DFT results

Crystal; Symmetry; System; Theory; Result; observed
ScZn₃Zr₂(110); P4/mmm; 9.3 Å film; PBEsol; surface energy 1.71 J/m^2; -
BeS₄Zn₃(100); I4̄2m; 10.5 Å film; r2SCAN; valence band maximum below the vacuum level 6.64 eV; -
Al3BNP3; Cm; (010) surface, 3.5 Å film; HSE06; surface energy 0.42 J/m^2; -
Ni3Ti-type Pt₃Ti(0001); -; 11.2 Å film; vdW-DF3-opt1; work function 5.47 eV; Pt3Ti (Pm-3m): work function = 5.02 eV (single crystal, (111) face, ultraviolet photoelectron spectroscopy)